Computed values

crystal, symmetry, system, experiment, theory, remark, result
MgCa2B12O21, "Pm, monoclinic", -, -, r2SCAN, -, mean atomic volume 8.1 Å3/atom
(111)-oriented NiMg2Li surface, "Fm-3m, cubic", no spin, -, r2SCAN, -, work function φ 3.11 eV
(100)-oriented Zr3Ca2O8 surface, "C2/m, monoclinic", -, -, r2SCAN, -, valence band maximum below the vacuum level 4.63 eV
Pt2SbTe3, "R-3, rhombohedral", -, -, r2SCAN, -, formation enthalpy -0.32 eV/atom
(211)-oriented TiPb2GeO6 surface, "Fm-3m, cubic", -, -, r2SCAN, -, E_surf 0.67 J m⁻²
MgHg2ZnSe4, I-42m, -, -, G0W0 from r2SCAN (with r2SCAN's spin-orbit coupling added), -, "computed smallest direct gap from G0W0 with spin-orbit coupling 1.32 eV; computed direct QP gap minus fundamental QP gap (G_0W_0, SOC included) 0.00 eV"
Na7O2(PO4), Pna21, (100) surface, -, r2SCAN, -, valence band maximum below the vacuum level 3.00 eV
YMnFeO4, P4122, -, -, r2SCAN, -, crystal density 5.06 g/cm³; energy relative to competing phases 103 meV per atom; cohesive energy 5.81 eV/atom
SrTi2O5, Cmcm, -, -, HSE06, -, computed band gap 4.57 eV
BiAlB2O6, "R-3, rhombohedral", -, -, a fit to the RPA's screening (on r2SCAN's bands), -, inverse range of the dielectric screening 1.43 Å⁻¹
(011)-oriented Au2Ba2Ge surface, "Immm, orthorhombic", -, -, r2SCAN, -, work function φ 1.88 eV
TlBiS2 (thallium bismuth disulfide), "R-3m, rhombohedral", -, "volume = 26.59 Å³/atom (295 K, diffraction)", r2SCAN+rVV10, -, mean atomic volume 26.8 Å3/atom
CrAlZnS4, "Imma, orthorhombic", -, -, r2SCAN, -, mean atomic volume 17.9 Å3/atom
Al16GeAs15, "I-43m, cubic", -, -, r2SCAN, -, incompressibility 74 GPa
Bi7O20S3, "P1, triclinic", -, -, r2SCAN, -, shear modulus of elasticity 39 GPa; Young's modulus E 103 GPa
WTi3N6, "Ia-3, cubic", -, -, r2SCAN, -, mean atomic volume 10.6 Å3/atom
RhZnO3, "C2/m, monoclinic", -, -, r2SCAN, -, maximum local moment m_max 0.46 Bohr magnetons; saturation magnetic polarisation Js 0.21 T; magnitude of the spin polarisation P at the Fermi energy 93 %
V2Ti7B6C5, "Cmmm, orthorhombic", -, -, r2SCAN, -, formation enthalpy -0.97 eV/atom
(10-10)-oriented Nd3LiSiS7 surface, "P6_3, hexagonal", -, -, r2SCAN, 4f levels left out, valence band maximum below the vacuum level 5.72 eV
MgTe6O13, "R-3, rhombohedral", -, -, r2SCAN, -, incompressibility 47 GPa
CsTh2As2P, P63mc, -, -, r2SCAN+rVV10, -, energy cost of the most favourable interchange of two atoms of different species 4.28 eV
OsAsP, Pmn21, -, -, r2SCAN, -, crystal density 10.31 g/cm³; energy relative to competing phases 3 meV per atom; cohesive energy 5.23 eV/atom
MgPdCd2, I4/mmm, "(112) surface, slab: large", -, RPBE, -, ΔE_H (RPBE) 0.12 eV; CO adsorption energy (RPBE) -0.60 eV; ΔE_H* − ΔE_CO* from RPBE 0.72 eV
ZnCu8Ca7O16, "P4mm, tetragonal", -, -, HSE06, -, maximum local moment m_max 0.65 Bohr magnetons; saturation magnetic polarisation Js 0.00 T
Y2Lu2C3, "I2_13, cubic", -, -, r2SCAN+rVV10, -, magnetic moment per atom 0.00 μ_B/atom
ScKS2, "R-3m, rhombohedral", -, -, r2SCAN, -, formation enthalpy -2.03 eV/atom
W2Co, P42/mnm, -, -, r2SCAN, -, maximum local moment m_max 1.62 Bohr magnetons; saturation magnetic polarisation Js 0.45 T; magnitude of the spin polarisation P at the Fermi energy 11 %; min(E_non-FM) − EFM 6 meV per magnetic atom
TiNbN2, R-3m, -, -, PBEsol, -, computed band gap 0.00 eV
(210)-oriented MnVP surface, "Pnma, orthorhombic", -, -, r2SCAN, -, E_surf 1.71 J m⁻²
Ti2Mn2F15, "P2_1, monoclinic", -, -, r2SCAN+U+rVV10, -, energy relative to competing phases 26 meV per atom
BaMg2N2, P-3m1, -, -, r2SCAN, -, crystal density 4.53 g/cm³; energy relative to competing phases 80 meV per atom; cohesive energy 3.76 eV/atom
(331)-oriented β-carborundum surface, -, -, "SiC (hexagonal, P63mc): mean surface energy = 3 J/m²", r2SCAN, may be polar, E_surf 3.74 J m⁻²